Simulation summary

Formula & Symmetry & observed & Functional & Result \\
\hline
Sr2ZnN2 & I4/mmm & volume = 19.24 Å³/atom (diffraction) & r²SCAN+rVV10 & atomic volume 18.7 Å³ per atom \\
RbKAl$_{2}$Ge$_{2}$ & P4mm & - & r2SCAN meta-GGA & total magnetic moment per atom 0.00 μB per atom \\
YNb$_{3}$O$_{3}$ & Pm-3m & - & r2SCAN meta-GGA & atomic volume 12.9 Å³ per atom \\
K$_{5}$Na(IO$_{3}$)$_{6}$ & P1 & - & G0W0 with spin-orbit coupling & calculated bandgap energy 5.35 eV \\